Calculations on rhombohedral Na1 S4 Sc3 in R3̄m, rhombohedral with r²SCAN+rVV10 yield a modulus of elasticity in shear of 46 GPa and a Young modulus of 115 GPa.
Calculations on the (210) surface of cubic Al1 Nb6 Pt1 in Pm3̄, cubic with r²SCAN yield a work function φ of 4.16 eV.
With r²SCAN+rVV10, we obtain for orthorhombic P4 Se3 in Pnma, orthorhombic a net magnetic moment μ of 0.00 Bohr magnetons per atom.
Calculations on Ag2ZnGeTe4 in I-4 with HSE yield a calculated smallest direct band-gap energy E_g,dir of 0.90 eV.
Calculations on NiSc4N3 in P4/nmm with r²SCAN yield a ρ_calc of 4.64 g/cm^3, an energy relative to the most stable decomposition products of 59 meV atom⁻¹, an atomisation energy per atom of 6.07 eV per atom and a density of states at the Fermi level of 0.30 per eV per atom.
Calculations on the (101̄4) surface of rhombohedral C1 Nb2 Rh1 in R3̄m, rhombohedral with GGA-PBEsol yield a specific surface energy of 1.98 J m-2.
Calculations on trigonal Ag3 In1 Zn2 in P3̄m1, trigonal with r²SCAN yield a calculated bandgap of 0.00 eV.
With r²SCAN, we obtain for hexagonal Pd6 Y1 Zr1 in P6₃/mmc, hexagonal a formation enthalpy of -0.86 eV per atom.
With r²SCAN, we obtain for Mg3Bi2 in P42/nmc a modulus of elasticity in shear of 18 GPa and a Young modulus of 45 GPa. In the lab, Mg3Bi2 (P-3m1) shows a shear modulus of 13.4 GPa (resonant ultrasound spectroscopy) and a Young's modulus of 36 GPa (by resonant ultrasound spectroscopy).
Calculations on tetragonal Ba1 La2 O4 Sr1 in P4/mmm, tetragonal with r²SCAN yield a ρ_calc of 6.55 g/cm^3, an energy relative to the most stable decomposition products of 170 meV atom⁻¹, an atomisation energy per atom of 5.76 eV per atom and a density of states at the Fermi level of 0.29 per eV per atom.
Calculations on cubic Bi1 Co1 Th1 in F4̄3m, cubic with r²SCAN yield a ρ_calc of 11.56 g/cm^3, an energy relative to the most stable decomposition products of 61 meV atom⁻¹ and an atomisation energy per atom of 4.76 eV per atom.
With crystal optics for second-harmonic generation (r²SCAN's bands, shifted to HSE06's gap), we obtain for monoclinic B1 Cd1 Na1 S3 in Cc, monoclinic (wavelength: 1550) a SHG walk-off angle (best PM direction, 1550 nm fundamental) of 6.2 degrees, a Δn(1550 nm) of 0.272 and a shortest phase-matched second-harmonic wavelength of 342 nm.
With r²SCAN, we obtain for orthorhombic Ba1 Ge1 Sr1 in Pnma, orthorhombic a ρ_calc of 4.52 g/cm^3, an energy relative to the most stable decomposition products of -15 meV atom⁻¹ and an atomisation energy per atom of 3.23 eV per atom.
Calculations on PtHfO4 in Imma with r²SCAN yield a compression modulus of 186 GPa.
With Boltzmann equation in PET-MAD, on a structure that the potential relaxed and DFT didn't, we obtain for monoclinic O6 Pt2 Sn1 in Pm, monoclinic (temperature: 300) a mean lattice thermal conductivity κ_L at 300 K (BTE, machine learning potential) of 45.41 W m-1 K-1, a lattice thermal conductivity (LTC) along the highest-LTC direction, MLFF-based BTE, 300 K of 93.46 W m-1 K-1, a κ_L along the lowest-κ direction at 300 K (MLIP, BTE) of 8.05 W m-1 K-1, a κ_L,max/κ_L,min at 300 K (MLIP, BTE) of 11.60, an orientation-averaged phonon thermal conductivity at 300 K excluding phonon-isotope scattering (BTE with MLIP force constants) of 47.17 W m-1 K-1 and an average fractional linewidth Γ/ω at T = 300 K from the phonon BTE with an ML potential of 0.40 %.
Calculations on the (021) surface of Na2InAlGe4 in Cc with r²SCAN+rVV10 yield a specific surface energy of 0.77 J m-2.